Computed values

| Formula | Space group | Functional | Electronic permittivity | experiment |
|---|---|---|---|---|
| dolomite calcium magnesium carbonate | No. 148 | PBE+D3 | 2.78 | - |
| gamma-CuI | F-43m | DFT-PBE | 6.37 | electronic permittivity 4.84 |